First-principles data

Q: What does r2SCAN meta-GGA give for HfNb3N6 (P21/m)?
A: The formation enthalpy is -1.27 eV per atom.

Task: estimate the r2SCAN+rVV10 result for the (0001) surface of Tl2YSb4O12Cl (R-3) (against: water).
Answer: depth of the valence band maximum below the vacuum level in semilocal DFT 6.20 eV and electron affinity χ from a semilocal functional 4.57 eV

Q: What does a Pourbaix diagram (r2SCAN+rVV10, with tabulated energies of ions and oxides) give for RbKNa2Bi2Si2O7(CO3)2 (P2) (pH: 7)?
A: The Gibbs free energy relative to the stable Pourbaix phases at 1.23 V and pH 7 is 0.16 eV per atom, the fraction of non-O, non-H atoms dissolved or released as gas at pH 7 and 1.23 V is 70 % and the volume ratio of oxygen-containing solid products to the parent phase at pH 7 and 1.23 V is 0.3.

Q: What does r2SCAN meta-GGA give for monoclinic MgMo2O7 (P2_1/c, No. 14)?
A: The volumetric mass density is 3.44 g cm⁻³, the energy above the convex hull of competing phases is 6 meV atom⁻¹ and the cohesive energy is 5.60 eV per atom.

Q: What does r2SCAN+rVV10 give for the neutral V_Ge defect in rhombohedral BiGeTe3 (R-3, No. 148)?
A: The M_tot(with vacancy) − M_tot(pristine) is 0.00 Bohr magnetons.

Q: What does HSE06 hybrid DFT give for triclinic Sc23Ga7Sn2O48 (P1, No. 1)?
A: The volumetric mass density is 4.53 g cm⁻³.

Q: What does r2SCAN meta-GGA give for the monoclinic ZnSnSiO5(110) surface (P2_1/m, No. 11)?
A: The surface energy per unit area is 1.12 J/m².

Q: What does HSEsol give for rhombohedral Cs2YSb4O12F (R-3, No. 148)?
A: The net magnetic moment μ is 0.00 μB/atom.

Q: What does r2SCAN meta-GGA give for Zr2TaCN2 (I4/mmm)?
A: The volumetric mass density is 9.49 g cm⁻³, the energy above the convex hull of competing phases is 48 meV atom⁻¹, the cohesive energy is 7.55 eV per atom and the density of states at the Fermi level is 0.28 per eV per atom.

Task: estimate the derived from a search for surface states (r2SCAN+rVV10) result for orthorhombic MgBeTe2 (Pna2_1, No. 33) (remark: may differ on a face or cut of like energy).
Answer: surface band gap as a percentage of the bulk gap at the semi-local level 99 %

Q: What does r2SCAN meta-GGA give for TlBa2TaNb2O10 (Cmcm)?
A: The shear modulus of elasticity is 33 GPa and the Young's modulus is 88 GPa.

Task: estimate the r2SCAN+rVV10 result for monoclinic Mg3N6Te2 (C2/m, No. 12).
Answer: formation enthalpy -0.06 eV per atom

Task: estimate the HSE06 hybrid DFT result for monoclinic In4TiS4 (P2_1/c, No. 14).
Answer: theoretical energy gap 1.55 eV

Q: What does r2SCAN+rVV10 give for tetragonal GdBi31O16Se31S (P4mm, No. 99)?
A: The volumetric mass density is 8.19 g cm⁻³, the energy above the convex hull of competing phases is 55 meV atom⁻¹ and the cohesive energy is 3.49 eV per atom.

Q: What does r2SCAN meta-GGA give for rhombohedral NaLaS2 (R-3m, No. 166)?
A: The formation enthalpy is -2.13 eV per atom.

Q: What does r2SCAN meta-GGA give for monoclinic CsRbGa2S4 (C2/c, No. 15)?
A: The net magnetic moment μ is 0.00 μB/atom.

When CuAlTe2 (chalcopyrite, I-42d) is measured, the density is 5.5 g/cm³.
Task: estimate the r2SCAN meta-GGA result for CuAlTe2 (Pmc21).
Answer: volumetric mass density 5.24 g cm⁻³, energy above the convex hull of competing phases 11 meV atom⁻¹ and cohesive energy 3.42 eV per atom

Q: What does r2SCAN, without spin-orbit coupling, at 300 K give for monoclinic Mg8Zn3GaSe12 (Cm, No. 8)?
A: The electron DOS mass is 0.48 m₀ and the valence-band DOS effective mass is 2.90 m₀.

Task: estimate the r2SCANh result for cubic Ba2Pa2O7 (Fd-3m, No. 227).
Answer: theoretical minimum direct band gap 2.37 eV, volumetric mass density 7.25 g cm⁻³ and energy above the convex hull of competing phases 51 meV atom⁻¹

Q: What does r2SCAN meta-GGA give for the (110) surface of MgNiCuSn (F-43m)?
A: The r2SCAN molecular adsorption energy of H2 is -0.16 eV.

Q: What does r2SCAN meta-GGA give for triclinic Hf3ZrO8 (P1, No. 1)?
A: The K_0 is 218 GPa.

Q: What does r2SCAN+U give for Zn2Ni11O13 (Immm)?
A: The V/N is 9.2 Å³ per atom.

Task: estimate the r2SCAN meta-GGA result for the neutral V_Hf defect in triclinic Hf12O23 (P1, No. 1).
Answer: M_tot(with vacancy) − M_tot(pristine) 0.00 Bohr magnetons

Task: estimate the r2SCAN+rVV10 result for the (100) surface of Mg3ZnO4 (I4/mmm).
Answer: ionization potential (IP) 4.84 eV

Task: estimate the r2SCAN+rVV10 result for tetragonal Sc3Hf2N5 (I4/mmm, No. 139).
Answer: shear modulus of elasticity 191 GPa and Young's modulus 455 GPa

Task: estimate the HSE06 hybrid DFT result for monoclinic Co2As2O7 (P2_1/c, No. 14).
Answer: theoretical energy gap 3.04 eV

Q: What does r2SCAN+U+rVV10 give for trigonal Li2Ni5O6 (P-3m1, No. 164)?
A: The V/N is 8.8 Å³ per atom.

Q: What does HSE06 hybrid DFT give for rhombohedral PbMg2SnO6 (R3, No. 146)?
A: The theoretical minimum direct band gap is 3.38 eV, the theoretical E_g^SOC is 3.24 eV, the volumetric mass density is 6.71 g cm⁻³ and the energy above the convex hull of competing phases is 21 meV atom⁻¹.

Task: estimate the r2SCAN meta-GGA result for monoclinic Ba2C3 (C2/m, No. 12).
Answer: V/N 20.7 Å³ per atom

Q: What does r2SCAN+rVV10 give for Rb2Ca3Si4Te4O24 (R-3)?
A: The K_0 is 108 GPa.

Task: estimate the r2SCAN+rVV10 result for triclinic In2AsO4I (P-1, No. 2).
Answer: theoretical energy gap 2.36 eV

Task: estimate the r2SCAN+rVV10 result for the rhombohedral Ti3Te2S4(0001) surface (R-3m, No. 166).
Answer: work function 5.76 eV